Simulation summary

At the PBEsol level, FePd5 (Cmmm) shows a volume per atom of 14.2 Å³/atom. At the PBEsol level, ordered MoP1.5As0.5 (Cm) shows a volume per atom of 14.9 Å³/atom. At the r2SCAN+D3(BJ) level, Bi2STeCl2 (Cm) shows a volume per atom of 30.5 Å³/atom. According to PBEsol, Ba4SbAsH2 (Imma) has a volume per atom of 29.1 Å³/atom. When TaN (P-6m2) is measured, the volume is 10.78 Å³/atom (diffraction). According to SevenNet-0 (machine-learned potential), theta-TaN has a volume per atom of 10.9 Å³/atom. According to LDA, Ga4As3Bi (P-43m) has a volume per atom of 24.6 Å³/atom. According to r2SCAN, CaLaCo4P4 (P4/mmm) has a volume per atom of 15.0 Å³/atom. According to MACE-MPA-0 (machine-learned potential), Zr2PdPtGe2 (Pmc21) has a volume per atom of 17.4 Å³/atom.